Calculated properties

Ni2CuAl (P4/mmm)
functional: hybrid DFT (HSE06)
density of states within about 0.2 eV of the Fermi energy: 0.170 states/eV per atom
avg. Fermi velocity v_F: 6.762 10⁵ m/s

In3AlSb2As2 (R3m), +2.4% biaxial strain in the (0001) plane
functional: MACE-MPA-0 (machine-learned potential)
remark: without LO-TO splitting
maximum zone-center phonon frequency (no LO-TO splitting): 299 cm^-1

rhombohedral CuCNSe (R3m), at the lattice parameters of CuCNS
functional: evGW0@r²SCAN
calculated VBM–CBM gap: 3.15 eV

tetragonal W2Ru2CuAl3 (P4mm)
functional: DFT (r2SCAN)
basal-plane resistivity due to electron-phonon scattering at 300 K: 50.27 micro-ohm cm
phonon-limited resistivity along the c axis at 300 K: 82.54 micro-ohm cm
electron-phonon coupling constant λ: 0.818
conduction-electron mean free path at 300 K: 2.421 nm

rhombohedral CaAg2Au3 (R3m)
functional: PET-OMAD-S (machine-learned potential)
bulk modulus K: 103 GPa

PtPd2Cu (P4/mmm)
functional: PET-MAD-S 1.6 (machine-learned potential)
bulk modulus K: 189 GPa

hexagonal tungsten diarsenide (P6422), at the lattice parameters of TaAs2
functional: hybrid DFT (HSE06)
calculated VBM–CBM gap: 0.00 eV

orthorhombic TaAu5 (Cmmm)
functional: DFT-PBEsol
calculated VBM–CBM gap: 0.00 eV

Sc2In2S (R-3m), -1.5% uniaxial strain along [11-20]
functional: PET-MAD-S 1.6 (machine-learned potential)
remark: without LO-TO splitting
maximum zone-center phonon frequency (no LO-TO splitting): 357 cm^-1

α-platinum(IV) oxide (P63mc), +2% (0001) biaxial strain, out-of-plane dimension fixed
functional: r²SCAN+D3(BJ)
calculated VBM–CBM gap: 1.39 eV
measured: PtO2 (P-3m1): band gap = 1.8 eV (nanostructure, quoted from Jin et al.)

tetragonal CdHg2SnTe4 (I-4)
functional: MACE-MPA-0 (machine-learned potential)
remark: doubtful: the cell is unstable against strain in DFT
C11: 40.60 GPa
C12: 33.03 GPa
C13: 32.39 GPa
C33: 40.02 GPa
C44: -8.86 GPa

Mg2SeS (P3m1), 2 + 2 superlattice
functional: hybrid DFT (HSE06)
calculated VBM–CBM gap: 3.85 eV